Simulation summary

We ran r2SCAN on ScGd3O6 (space group Ia-3, #206) and found that its shear modulus μ is 63 GPa and its elastic modulus is 164 GPa.
We ran r2SCAN on the (310) surface of Gd2ZrO5 (space group C2/c) and found that its E_surf is 0.82 J/m2.
When Al2CuAgTe4 (space group I-4, #82) is calculated with an optimally tuned hybrid (PBE-based), the tuned short-range Fock exchange fraction α is 34.0 % and the second central moment of the Wannier function used in the tuning procedure is 3.25 Å².
When the (01-18) surface of YLuO2F2 (space group R3m, #160) is calculated with r2SCAN, the E_surf is 0.93 J/m2.
When HfTi7Sn16O32 (space group I222) is calculated with r2SCAN, the E_f is -2.22 eV per atom.
When Zn3Pd (space group Pm-3m, #221) is calculated with r2SCAN, the total magnetic moment per atom is 0.00 μB per atom.
When InZnCsSe3 (space group Cmcm, #63) (elements: metals) is calculated with r2SCAN+rVV10, the minimum swap energy ΔE_swap over pairs of unlike atoms is 0.67 eV.
When TaTiSe (space group P4/nmm, #129) (no spin) is calculated with r2SCAN+rVV10, the atomic volume is 18.6 Å³/atom.
We ran HSE06 on Ba2InSbTe5 (space group Pnma) and found that its theoretical direct band gap is 1.39 eV and its theoretical band gap including spin-orbit coupling is 1.18 eV.
When the (001) surface of ScSe3 (space group P21/m) is calculated with r2SCAN+rVV10, the E_vac − E_F is 5.89 eV.
When Rh2TbSi2 (space group I4/mmm, #139) is calculated with r2SCAN, the crystal density is 8.59 g/cc, the formation energy ΔE_cp relative to the most competing phases is -99 meV per atom and the N(E_F) is 0.43 per eV per atom.
When ordered Ga0.5Al0.5N (space group P3m1, #156) is calculated with the study of doping limits (r2SCAN+rVV10, against HSE06's band edges), the n-type doping limit below the conduction band minimum is -0.48 eV, the lowest Fermi level attainable by p-type doping, referenced to the VBM is 0.20 eV and the max(n-type doping limit below CBM, p-type doping limit above VBM) is 0.20 eV.
We ran r2SCAN on the (100) surface of ZnAs2 (space group P21/c) and found that its E_surf is 0.42 J/m2.
When PbCd2As4 (space group Pnma, #62) is calculated with r2SCAN, the shear modulus μ is 18 GPa and the elastic modulus is 48 GPa.
When the (10-1) surface of Be8Cd8Ge16SbP31 (space group P1) is calculated with r2SCAN (remark: may be polar), the E_surf is 0.91 J/m2.
When Th2S3-type dititanium trioxide is calculated with r2SCAN, the atomic volume is 9.0 Å³/atom. When Ti2O3 (R-3c) is measured, the volume is 10.53 Å³/atom (diffraction).
We ran r2SCAN+rVV10 on the (11-26) surface of PaCuF6 (space group R-3, #148) (remark: perhaps lowered by a distortion) and found that its E_surf is 0.30 J/m2.
We ran r2SCAN on Ca7Ba6 (space group C2/m, #12) (remark: the magnetic order is undecided) and found that its total magnetic moment per atom is 0.04 μB per atom.
We ran r2SCAN+rVV10 on VAs (vanadium monoarsenide) (space group P6_3/mmc, #194) and found that its E_f is -0.67 eV per atom.
We ran HSE06+D3 on GaIn11Y12S36 (space group Pm, #6) and found that its theoretical E_g is 2.99 eV.
We ran r2SCAN on the (101) surface of Sc2PdAl (space group P4/mmm) and found that its E_vac − E_F is 3.60 eV.
We ran HSE06 on Y3U2O10 (space group C2/m) and found that its theoretical E_g is 1.64 eV.
We ran r2SCAN+rVV10 on ThPdTe2 (space group P3m1, #156) and found that its theoretical direct band gap is 1.37 eV.
When HfTbON (space group R3m, #160) is calculated with r2SCAN (remark: 4f moments left out), the total magnetic moment per atom is 0.00 μB per atom.